Simulation summary

According to PBE+U, NiVBi2O8 [Imm2] has a magnetic moment of 0.0 μB/atom.
According to r2SCAN+D3(BJ)-ATM, trigonal ordered VSnS3.5Se0.5 [P3m1, no. 156] (+2% uniaxial strain along [11-20]) has a magnetic moment of 0.2 μB/atom.
Measurements on Fe (Im-3m) find a saturation moment per atom of 2.22 μB (bulk). According to r2SCAN meta-GGA, bcc Fe [Im-3m] has a magnetic moment of 2.6 μB/atom.
At the vdW-DF-cx+U level, hexagonal Gd2Au2GaP [P-6m2, no. 187] (at 8 GPa) shows a magnetic moment of 2.4 μB/atom.
At the GGA-PBE level, rock-salt HoAs (+3% biaxial strain in the (110) plane, other dimensions held) (remark: not the ground state) shows a magnetic moment of 1.9 μB/atom.
According to r2SCAN meta-GGA, orthorhombic Mn2HgSi [Pmmm, no. 47] (on the lattice of Mn2HgGe) has a magnetic moment of 1.7 μB/atom.
According to GGA-PBE, Fe7Pt4Ni3 [Pm] has a magnetic moment of 1.6 μB/atom.
At the r2SCAN meta-GGA level, orthorhombic MnCoSi [Pnma, no. 62] shows a magnetic moment of 1.3 μB/atom.
According to GGA-PBE, orthorhombic FePtPdNi [Pmmm, no. 47] (-3.6% biaxial strain in the (010) plane, other dimensions held) has a magnetic moment of 1.2 μB/atom.
According to DFT-LDA, trigonal Co5Pt2Cu [P3m1, no. 156] (+1% biaxial strain in the (0001) plane) has a magnetic moment of 1.1 μB/atom.
In the lab, GdPtBi (F-43m) shows a saturation moment per atom of 2.167 μB (single crystal, in a saturating field, 1.4 K, high-field magnetisation). At the GGA-PBE level, half-Heusler GdPtBi shows a magnetic moment of 2.3 μB/atom.
At the HSEsol level, tetragonal CsLiCoF4 [P4/mmm, no. 123] (remark: not the ground state) shows a magnetic moment of 0.4 μB/atom.